Calculated properties

crystal & space group & system & functional & remark & result & expt. \\
\hline
Ni2Al3 & I4/mmm & - & DFT-PBEsol & - & atomic volume 12 Å³/atom & - \\
CuIn$_2$ & Fm$\bar{3}$m & - & SevenNet-l3i5 (machine-learned potential) & - & atomic volume 22 Å³/atom & - \\
Nb$_5$Ge & P2/m & - & vdW-DF2 & - & atomic volume 19 Å³/atom & - \\
HfIrCu & Cmcm & - & DFT-r2SCAN & - & longest Hf–neighbour distance in the first coordination sphere 3.355 Å & - \\
Ge$_5$SnS$_5$Te & P3m1 & - & DFT-PBEsol & - & softest optical mode frequency at q = 0 (negative if unstable) 12.14 cm^-1 & - \\
LaYNi8Ge2 & Immm & - & DFT (LDA) & doubtful: it includes the strain energy of another functional's geometry & E$_f$ -0.5 eV atom⁻¹ & - \\
ordered Sn$_{0.5}$Ge$_{3.5}$C & I$\bar{4}$m2 & +2% (100) biaxial strain & vdW-DF-cx & - & E$_{strain}$ 6.810 meV per atom; mean in-plane stress (negative in compression) 1.735 GPa & - \\
CsKPdI$_4$ & Pmmm & - & WC & doubtful & direction-averaged hole mass m$_h$ (harmonic mean) 0.912 mₑ & - \\
BaPdCdGa & R3m & -2% [0001] uniaxial strain & optB86b-vdW & - & DOS within ~0.2 eV of E$_F$ 0.639 states/eV per atom; Fermi-surface average of v$_F$ 4.500 10⁵ m/s & - \\
ZrScRh$_{10}$ & C2/m & -1.5% [100] uniaxial strain & DFT-r2SCAN & - & softest optical mode frequency at q = 0 (negative if unstable) 89.15 cm^-1 & - \\
Ta$_2$TiIr & Fm$\bar{3}$m & - & mBEEF & - & atomic volume 16 Å³/atom & - \\
stannite Cu$_2$CdSnSe$_4$ & - & - & HISS & - & atomic volume 25 Å³/atom & volume 24.26 Å³/atom (diffraction) \\
PtPdSe$_4$ & P$\bar{1}$ & - & rVV10 & - & atomic volume 21 Å³/atom & - \\
MgZnO2 & Cmmm & +1.5% biaxial strain in the (001) plane & rigid-ion Morse (force field) & - & E$_{strain}$ 1.759 meV per atom; mean in-plane stress (negative in compression) 1.595 GPa & - \\
Y4ZnGe3 & P4/mmm & - & PET-OMat-S (machine-learned potential) & - & E$_f$ -0.6 eV atom⁻¹ & - \\
CaMg2P2 & P-3m1 & - & DFT-HSE06 & - & calculated energy band gap 2.1 eV & - \\